{"compound": "ZrTiO4", "space_group": "Pc", "method": "SevenNet-0 (machine-learned potential)", "enthalpy of formation [eV per atom]": -3.2, "experiment": "ZrTiO4 (alloy, Pbcn): formation enthalpy -2024 kJ/mol (298.15 K, oxide-melt solution calorimetry)"}
{"compound": "RbAlHf2S4O2", "space_group": "No. 65", "method": "LDA", "enthalpy of formation [eV per atom]": -2.1}